Calculated properties

We ran optPBE-vdW on RbAg₃Te₂ (No. 164) (remark: doubtful: it relaxed to a cell whose proportions differ from the given one's by over 8%; without LO-TO splitting) and found that its ω_max(Γ) is 211 1/cm.

We ran MACE-MPA-0 (machine-learned potential) on NiCuAl₂ (No. 187) (remark: without LO-TO splitting) and found that its ω_max(Γ) is 314 1/cm.

We ran DFT-HSE06 on Mo₂RuNi (No. 25) and found that its density of electronic states g(E) within roughly 0.2 eV on either side of the Fermi level is 0.724 states/eV per atom and its mean magnitude of the group velocity on the Fermi surface is 4.305 10⁵ m/s.

When SnSiC₂ (No. 8) is calculated with DFT-PBEsol, the formation energy is 0.60 eV atom⁻¹.

When ZrMoN (P4/nmm) is calculated with DFT-PBEsol, the average volume per atom is 13.2 A^3/atom.

When TiCoGe (No. 189) ((0001) plane strained biaxially by +2.4%) is calculated with WC, the magnetization M is 0.16 μB/atom.

We ran DFT-PBEsol on Al₃NPAs (No. 156) (at a pressure of 8 GPa) and found that its average volume per atom is 16.3 A^3/atom.

When PtNi₇ (No. 225) is calculated with DFT-r2SCAN (remark: without LO-TO splitting), the ω_max(Γ) is 299 1/cm.

We ran DFT-HSE06 on Ge₃Si₂C (No. 156) and found that its calculated energy band gap is 0.00 eV.

We ran DFT-r2SCAN on Li₂LuO₆I (No. 148) (at a pressure of 8 GPa) and found that its frequency of the lowest Γ-point optical mode (negative values denote imaginary frequencies) is 139.3 1/cm, its one-third of the trace of the high-frequency dielectric tensor is 3.511, its directionally averaged long-wavelength refractive index is 1.874 and its refractive index difference ne − no is 0.027.

We ran DFT-r2SCAN on Rh₃Zn₂Sb (No. 164) and found that its formation energy is -0.47 eV atom⁻¹.

When HfSeH₂ (No. 107) is calculated with DFT-PBEsol, the average volume per atom is 12.5 A^3/atom.

When InAl₃P₄ (No. 25) (fixed InAl₃As₄ cell) is calculated with DFT-HSE06, the frequency of the lowest Γ-point optical mode (negative values denote imaginary frequencies) is 91.31 1/cm.

We ran DFT-PBEsol on Al₄N₃P (No. 8) ([010]–[100] shear strain: +0.75%) (remark: without LO-TO splitting) and found that its ω_max(Γ) is 641 1/cm.

We ran DFT-PBEsol on Cu₄TiTe₄ (No. 121) (uniaxial strain ∥ [110]: +1.5%) and found that its energy difference ΔE with respect to the unstrained lattice is 1.297 meV atom⁻¹ and its longitudinal stress in uniaxial tension (+) or compression (−) is 1.210 GPa.

When delafossite AgInO2 (R-3m) (-1.2% uniaxial strain along [1-100]) is calculated with DFT-HSE06, the calculated minimum direct band gap is 2.523 eV, the energy difference ΔE with respect to the unstrained lattice is 0.972 meV atom⁻¹ and the longitudinal stress in uniaxial tension (+) or compression (−) is -1.753 GPa. When unstrained AgInO2 (3-layer polytype, R-3m) is measured, the smallest direct gap is 3.0 eV (powder, diffuse reflectance).

We ran PET-OMat-S (machine-learned potential) on Ti₂AuNiAl₂ (No. 187) and found that its Hill-averaged shear modulus GH is 50.89 GPa, its aggregate Young's modulus Y (VRH) is 134.9 GPa, its C11 is 240.9 GPa, its C12 is 103.6 GPa, its C13 is 87.97 GPa and its C33 is 154.9 GPa.

We ran GW (G₀W₀@HSE06) on BeCN₂ (No. 119) (at a pressure of 5 GPa) and found that its calculated energy band gap is 6.55 eV.

We ran SevenNet-l3i5 (machine-learned potential) on Ba₂GaSn (No. 38) and found that its frequency of the lowest Γ-point optical mode (negative values denote imaginary frequencies) is 48.47 1/cm.

We ran HSE12 on In₄GeS₃ (No. 139) (uniaxial strain ∥ [100]: +1%) and found that its average volume per atom is 22.1 A^3/atom.

When BaInN (No. 129) is calculated with r2SCAN+rVV10, the density of electronic states g(E) within roughly 0.2 eV on either side of the Fermi level is 0.256 states/eV per atom.

When Nb2VMn3 (P4/mmm) is calculated with DFT-HSE06 (remark: without LO-TO splitting), the ω_max(Γ) is 364 1/cm.

When KNaPbHgCl₆ (No. 146) is calculated with DFT-HSE06, the electron effective mass m* is 0.62 m0.

We ran DFT-HSE06 on Ga₂InNSb₂ (No. 44) and found that its bulk modulus K is 70 GPa.